According to PBE, SrPSe3 [P21/c] has a lattice constant a of 7.122 Å, a lattice constant b of 7.896 Å, a lattice constant c of 12.00 Å, a density of 4.246 g/cm³, a mean distance to the nearest neighbour of 2.409 Å and a β of the conventional cell of 124.5 °. When it is measured, a = 6.963 Å (single crystal, single-crystal X-ray diffraction, on the paper's own axes).
At the rigid-ion Morse (force field) level, rhombohedral strontium metagermanate [R32, No. 155] (under 5 GPa) shows a volume of 12.2 Å³/atom. In the lab, SrGeO3 (C2/c) at ambient pressure shows a volume of 15.91 Å³/atom (293 K, diffraction).